orthorhombic I6K4Pb (space group #55) | PET-OMat-S+D3(BJ) (machine-learned potential) | average volume per atom 40.5 Å³ per atom
Cd5SSe2Te2 (space group Cm) | PET-OMat-S (machine-learned potential) | average volume per atom 31.5 Å³ per atom
hexagonal lanthanum chloride | GGA-PBE | average volume per atom 27.4 Å³ per atom
InGaPAs (space group Pmn21) | SCAN | average volume per atom 24.0 Å³ per atom
orthorhombic Al2GaP3 (space group #44) | GGA-PBE | average volume per atom 20.9 Å³ per atom
orthorhombic NTiZr (space group #65) | PET-OMAD-S (machine-learned potential) | average volume per atom 13.8 Å³ per atom
Ga3Al3AsP2Sb3 (space group P31m) | GGA-PBE | average volume per atom 25.6 Å³ per atom
monoclinic GeO4Si (space group #4) | GGA-PBEsol | average volume per atom 14.7 Å³ per atom
SbO (space group Pm-3m) | r2SCAN+rVV10 | average volume per atom 16.4 Å³ per atom
covellite copper(II) sulfide | PET-OMat-S (machine-learned potential) | average volume per atom 17.1 Å³ per atom [experiment: volume 17.01 Å³/atom (diffraction)]
orthorhombic AuPtSn8 (space group #21) | GGA-PBEsol | average volume per atom 24.2 Å³ per atom
CuAu-ordered GaInP2 | GGA-PBE | average volume per atom 23.6 Å³ per atom
monoclinic BrCY (space group #12) | vdW-DF-cx | average volume per atom 21.2 Å³ per atom
orthorhombic CN2Ta3 (space group #40) | PET-OMat-S (machine-learned potential) | average volume per atom 11.7 Å³ per atom
diamond-cubic germanium (space group #227) | WC | average volume per atom 23.5 Å³ per atom [experiment: volume 22.63 Å³/atom (298 K, diffraction)]
trigonal Ge2Sc2Se5 (space group #164) | PBE+rVV10L | average volume per atom 23.7 Å³ per atom
PdAl2 (space group Fm-3m) | EAM (force field) | average volume per atom 18.5 Å³ per atom
rock-salt barium telluride | PBE+D4 | average volume per atom 42.3 Å³ per atom [experiment: volume 42.62 Å³/atom (diffraction)]
tetragonal NbTe4 (niobium tetratelluride) (space group #124) | GGA-PBE | average volume per atom 31.2 Å³ per atom [experiment: volume 28.88 Å³/atom (diffraction)]
rhombohedral AlGaIn2Se6 (space group #146) | GGA-PBE | average volume per atom 24.0 Å³ per atom
monoclinic Al3Ga2InP6 (space group #8) | GFN1-xTB (tight binding) | average volume per atom 22.4 Å³ per atom
tetragonal B2CoIr5Mg2 (space group #127) | GGA-PBEsol | average volume per atom 12.6 Å³ per atom
gamma-silicon nitride | PET-OMAD-S (machine-learned potential) | average volume per atom 8.3 Å³ per atom [experiment: Si3N4 (P63/m): volume 10.39 Å³/atom (150 K, diffraction)]
rhombohedral AsGaInSb (space group #160) | GGA-PBE | average volume per atom 29.8 Å³ per atom